## RbSrSi2NH6F22 (space group P1)
HSE06 hybrid DFT results
theoretical min. direct gap: 6.83 eV

## Ba2Hg6Sc3CrOs4O24 (space group R-3)
HSE06 hybrid DFT results
theoretical min. direct gap: 1.46 eV

## Sr2ZnI6 (space group P-1)
r2SCAN meta-GGA results
theoretical min. direct gap: 3.72 eV

## Al2SiO5 (space group Cmc2_1)
HSE06 hybrid DFT results
theoretical min. direct gap: 6.13 eV
measured: Al2SiO5 (Pnma): band gap = 9.1 eV (single crystal, XPS valence edge plus core-level electron energy loss onset)